Si4C3Ge (Pm), under +3.6% shear between [100] and [010] by DFT (PBEsol) -> electronic DOS in a window of about ±0.2 eV centered on the Fermi energy 0.135 states/eV per atom, strain energy 4.961 meV atom⁻¹, τ 3.523 GPa
Co4Ni5 (I4/mmm) by SevenNet-0 (machine-learned potential) -> polycrystalline shear modulus in the Voigt-Reuss-Hill approximation 72.57 GPa, modulus of elasticity (Hill average) 194.0 GPa, elastic stiffness c11 313.1 GPa, elastic stiffness c12 107.2 GPa, elastic stiffness c13 171.3 GPa, elastic stiffness c33 256.6 GPa
Zn6Te5Se (I222) by HSE06 hybrid DFT -> theoretical E_g 1.3 eV
Pt2FeNi2Si2 (C2/m), spin-parallel state by HISS -> theoretical E_g 0.0 eV
RhNi3Al4 (P4/mmm) by HSE06 hybrid DFT -> electronic DOS in a window of about ±0.2 eV centered on the Fermi energy 0.392 states/eV per atom, polycrystalline shear modulus in the Voigt-Reuss-Hill approximation 65.04 GPa, modulus of elasticity (Hill average) 174.3 GPa, elastic stiffness c11 206.5 GPa, elastic stiffness c12 170.1 GPa, elastic stiffness c13 161.1 GPa
Ti5Nb4Ir (P4/mmm) by r2SCAN meta-GGA -> ΔE_f -0.2 eV atom⁻¹
MgSc2ZrO6 (R3) by DSH -> theoretical E_g 7.4 eV
MoSiC2 (P-4m2) by r2SCAN meta-GGA -> electronic DOS in a window of about ±0.2 eV centered on the Fermi energy 0.690 states/eV per atom, avg. Fermi velocity v_F 3.808 10⁵ m/s
WSe3 (P4/mbm) by rev-vdW-DF2 -> lattice constant a 11.98 Å, c lattice constant 3.881 Å, mass per unit volume 5.018 g/cm³, average distance from each atom to its closest neighbor 2.312 Å, d_min(W–any atom) 2.270 Å
Ti5Ta (Amm2) by vdW-DF2 (remark: doubtful: it includes the strain energy of another functional's geometry) -> ΔE_f 0.1 eV atom⁻¹
Tl2Te (P-3m1), +4.5% biaxial strain parallel to (0001), zero out-of-plane strain by HSE06 hybrid DFT -> average distance from each atom to its closest neighbor 3.315 Å, shortest Tl–neighbor distance in the first coordination shell 3.315 Å, longest center-to-vertex distance in the Tl coordination polyhedron 3.792 Å
WZnAl2 (I4/mmm) by DFT (PBEsol) -> theoretical E_g 0.0 eV
Ba2SrRuO6 (R-3) by sX-LDA -> magnetization M 0.2 Bohr magnetons per atom
WMo2Se4Te2 (P3m1) by DFT-LDA (remark: doubtful: it includes the strain energy of another functional's geometry) -> ΔE_f -0.5 eV atom⁻¹
Zn4InAlO7 (P6_3/mmc) by MACE-MPA-0 (machine-learned potential) -> polycrystalline shear modulus in the Voigt-Reuss-Hill approximation 50.16 GPa, modulus of elasticity (Hill average) 134.8 GPa, elastic stiffness c11 210.8 GPa, elastic stiffness c12 114.8 GPa, elastic stiffness c13 100.2 GPa, elastic stiffness c33 244.2 GPa
La4Ru4AlGa (C2), +2.4% biaxial strain in the (100) plane, other dimensions held by TASK -> electronic DOS in a window of about ±0.2 eV centered on the Fermi energy 0.404 states/eV per atom
TaNbCo4 (P-3m1) by PET-OMat-S (machine-learned potential) (remark: without LO-TO splitting) -> highest-frequency Γ mode without LO–TO splitting 356 cm⁻¹
GeS2 (P42/nmc) by HSE06+D3 -> m_e* 0.26 m₀
YTiF6 (Fm-3m), -1% equibiaxial strain in (110) by r2SCAN meta-GGA (remark: doubtful: the cells may be in different spin or electronic states, so their differences needn't come from the stated change) -> strain energy -28.74 meV atom⁻¹, ⟨σ_∥⟩ (tension positive) -1.366 GPa
ZrPt5Co2 (I4/mmm) by EAM (force field) -> polycrystalline shear modulus in the Voigt-Reuss-Hill approximation 42.42 GPa, modulus of elasticity (Hill average) 118.9 GPa, elastic stiffness c11 256.9 GPa, elastic stiffness c12 181.8 GPa, elastic stiffness c13 181.4 GPa, elastic stiffness c33 219.1 GPa
Sn3WN6 (Cmc2_1) by PET-OMAD-S (machine-learned potential) -> bulk modulus 133 GPa
HfSeH2 (R3m) by HSE06 hybrid DFT -> lattice constant a 3.473 Å, c lattice constant 13.70 Å, mass per unit volume 9.037 g/cm³, average distance from each atom to its closest neighbor 2.166 Å
Ag2ZnSnS3Te (Cm), Cm order with 67% unlike pairs by HSE06 hybrid DFT (remark: doubtful: it includes the strain energy of another functional's geometry) -> relative energy taking the Cm atomic ordering with 100% unlike-species pairs as zero 24.85 meV atom⁻¹
VPt3Se6Te2 (P3m1) by MACE-MPA-0 (machine-learned potential) (remark: doubtful: it includes the strain energy of another functional's geometry) -> ΔE_f -0.4 eV atom⁻¹
AuCu2Ag (P4/mmm) by HSE06 hybrid DFT -> electronic DOS in a window of about ±0.2 eV centered on the Fermi energy 0.222 states/eV per atom, avg. Fermi velocity v_F 10.17 10⁵ m/s, polycrystalline shear modulus in the Voigt-Reuss-Hill approximation 31.51 GPa, modulus of elasticity (Hill average) 86.96 GPa, elastic stiffness c11 161.4 GPa, elastic stiffness c12 87.00 GPa
Pb3Sb2O8 (C2/m), +3% equibiaxial strain in (001) by r2SCAN+rVV10 -> longest center-to-vertex distance in the Sb coordination polyhedron 1.956 Å, lattice strain Δd/d_0 of the (001) planes -3.437 %
YPt2B2 (Fddd) by HSE06 hybrid DFT -> theoretical E_g 0.0 eV
CoPt3 (Cmmm) by LDA+SOC -> magnetization M 0.7 Bohr magnetons per atom [experiment: Co0.25Pt0.75 (Pm-3m): saturation moment per atom = 0.61 μB]
SbInPAs (R3m) by r2SCAN+rVV10 (remark: doubtful: the cells may differ in a second way, such as a distortion that only some of them made, so their differences needn't come from the stated change) -> ΔE_f 0.1 eV atom⁻¹
LuNiSi (I4_1md) by PBEsol+DMFT -> theoretical E_g 0.0 eV
SrEu4Ag5 (P4/mmm) by r2SCAN meta-GGA -> bulk modulus 37 GPa
Ga3Al3N5P (Pmm2) by SevenNet-0 (machine-learned potential) -> lowest optical phonon frequency at Γ (imaginary shown as negative) 88.50 cm⁻¹